Computed values

crystal, space group, lab value, method, V/N [Å^3/atom]
FeB-type TiSi, Pnma, -, DFT (PBEsol), 14.5
In2Ba4S5Te2, "P4/mbm, #127", -, DFT (PBE), 30.9
Ge3SiO8, "P2/m, #10", -, r2SCAN meta-GGA, 8.9
molybdenum sulfoselenide, "Pm, #6", -, PBE+D3(BJ), 18.4
α-aluminum(III) oxide, "R-3c, #167", volume 8.47 Å³/atom (diffraction), PET-OMat-S+D3(BJ) (machine-learned potential), 8.6
NaCl-type stannous selenide, -, volume 27.27 Å³/atom (diffraction), r2SCAN+SOC, 27.3
TiZr2N3, "P-3m1, #164", -, DFT (PBEsol), 11.0
GaInS2, "P-3m1, #164", -, PET-OMAD-S+D3(BJ) (machine-learned potential), 22.4
Ge5Si3C2, "Cm, #8", -, DFT (PBE), 17.5
beta-tin elemental silicon, "I4_1/amd, #141", Si (Fd-3m): volume 20.02 Å³/atom (diffraction), DFT-LDA, 14.9
ε-iron monosilicide, "P2_13, #198", -, CHGNet 0.3.0 (machine-learned potential), 10.9
ZnHfSb2, R3m, -, DFT (PBE), 32.1
elemental selenium, "C2, #5", "Se (P21/c): volume 28.47 Å³/atom (173 K, diffraction)", DFT-LDA, 23.1
Cu2SrO3, "Pmmn, #59", -, SevenNet-l3i5 (machine-learned potential), 13.6
PdCo, "P-6m2, #187", -, PET-OMat-S (machine-learned potential), 13.4
CuSrSb, "P6_3/mmc, #194", -, DFT (PBEsol), 25.0